Simulation summary

In experiments on unstrained Ta2C (P-3m1), the resistivity is 49 μΩ cm (293 K). alpha-tantalum hemicarbide (P-3m1) (under biaxial strain of -3.6% in the (0001) plane) was studied in DFT-r2SCAN, where its bulk resistivity at room temperature equals 12.8 μΩ cm.
Experimentally, Al3Pt2 (P-3m1) has a formation enthalpy of -475 kJ/mol (quoted from the de Boer and Pretorius compilations). Al3Pt2 (P-3m1) was studied in DFT-r2SCAN, where its formation energy equals -1.09 eV per atom.